Computed values

Al4ZnMgO8 (F-43m), 8 GPa by r2SCAN => calculated band gap 5.6 eV
Ag2NaRbSe2 (C2/m) by HSE06 => calculated band gap 2.8 eV
Cu2LaYS4 (I-4m2) by HSE06 => calculated band gap 1.6 eV
TePCl (P3m1) by HSE06+D3 => calculated band gap 1.7 eV
Cs2NaScCl6 double perovskite (Fm-3m) by r²SCANh => calculated band gap 5.3 eV
Zn4CdMgS6 (Cm) by LC-ωPBE => calculated band gap 8.3 eV
Pb4SnS3Se2 (I4/mmm) by HSE06 => calculated band gap 0.5 eV
Pt2Hf2S6TeSe (P1) by r²SCAN50 => calculated band gap 2.8 eV
rock-salt GaTe (Fm-3m), -0.5% uniaxial strain along [110] by HSE06 => calculated band gap 0.0 eV [experimental value: unstrained GaTe (layered, C2/m): band gap 1.8 eV (0 K)]
InPbCsCl6 (P312), +0.75% (0001) biaxial strain by DSH => calculated band gap 6.4 eV
PbHgLu (P6_3/mmc) by HSE06 => calculated band gap 0.0 eV
SrCaCu2As2 (P-3m1), +1.5% uniaxial strain along [0001] by HSE06 => calculated band gap 0.4 eV
NbAs (niobium monoarsenide) (I4_1md), -1.5% [110] uniaxial strain by PBEsol => calculated band gap 0.0 eV [experimental value: unstrained NbAs (I41md): band gap 0 eV (a metal, no gap)]
C12H6N2O2S (P21/c), at 4 GPa by PBE0 => calculated band gap 3.3 eV
Fe7Si2O12 (C2/c) by HSE06 (remark: doubtful) => calculated band gap 0.9 eV
WCl3Br (C2/m), 0.5 GPa by HSE06+D3 (remark: doubtful) => calculated band gap 1.2 eV
MgSr3Ba4Ge4 (Pm), using the Ba4Sr3MgSi4 cell parameters by HSE06 => calculated band gap 0.5 eV
SO3 (sulfur(VI) oxide) (P-42_1c), 2 GPa by HSEsol => calculated band gap 7.6 eV
LaZnAl2Ga (I4mm) by HSE03 => calculated band gap 0.0 eV
Ti7PdGe4 (P-3m1) by HSE06 => calculated band gap 0.0 eV
C17H22B10 (P-1), 1 GPa by PBE0 => calculated band gap 3.3 eV
scheelite-type lutetium vanadate, +1.6% (001) biaxial strain by HSE06 => calculated band gap 4.3 eV [experimental value: unstrained LuVO4 (I41/amd): band gap 3.8 eV (single crystal)]
ScHf3C2Te2 (P-3m1), P-3m1 order with 0% unlike pairs by HSE06 => calculated band gap 0.0 eV
cubic perovskite KYbF3 (Pm-3m) by HSE06 (remark: 4f levels left out) => calculated band gap 8.5 eV
GaVF3 (Pm-3m) by r²SCAN0 => calculated band gap 3.0 eV
ZnHgO2 (R-3m) by HSE06 => calculated band gap 2.4 eV
Ba2AlTaO6 (barium aluminum tantalate) (Fm-3m) by BLYP => calculated band gap 3.7 eV
In5GaAs6 (P3m1), on the lattice of In5GaP6 by HSE06+D3(BJ) => calculated band gap 0.8 eV
InAuNi4 (C2/m) by PBEsol => calculated band gap 0.0 eV
TaW2Al5 (P4/mmm) by HSE12s => calculated band gap 0.0 eV
LuKTe2 (P6_3/mmc) by r2SCAN => calculated band gap 1.7 eV
Sc3Ga2InN6 (Amm2), +1% (001) biaxial strain by HSE06 => calculated band gap 1.4 eV